| Compound | Space group | System | observed | Theory | Remark | Calculated energy band gap [eV] |
|---|---|---|---|---|---|---|
| Sr3Ti2SnO9 | P-3m1 | - | - | AM05 | - | 2.6 |
| Ir₂Cu₃ | No. 12 | - | - | HSE06 | - | 0.0 |
| Al₄SeS₅ | No. 1 | - | - | r2SCAN+rVV10 | - | 3.3 |
| SrCdZn2Sn | Imm2 | - | - | LDA | - | 0.0 |
| indium arsenate | No. 20 | - | - | GGA-PBEsol | doubtful: it relaxed to a cell whose proportions differ from the given one's by over 8% | 2.4 |
| Cs2SeF2Br4 | I4/mmm | - | - | GGA-PBEsol | - | 2.0 |
| zincblende cadmium sulphide | No. 216 | under uniaxial strain of +1% in the [001] direction | unstrained CdS (zincblende, F-43m): band gap 2.4 eV (300 K, direct) | HSE06 | - | 1.9 |
| PtTe | No. 160 | - | PtTe (R-3m): band gap 0 eV (a metal, no gap) | HSEsol | - | 0.0 |
| Sc₂GeS | No. 194 | - | - | r2SCAN+SOC | - | 0.0 |
| Y₂AlInBr₈ | No. 2 | in the unit cell of Y₂AlInI₈ | - | HSE06 | - | 3.1 |
| chalcopyrite magnesium silicon nitride | No. 122 | ε_biax = +3% in the (001) plane | unstrained MgSiN2 (wurtzite-type superstructure, orthorhombic, Pna21): band gap 5.6 eV (powder, X-ray absorption and emission spectroscopy) | HSE06 | - | 4.9 |
| BaAu₂Ga₂ | No. 139 | - | - | HSE12 | - | 0.0 |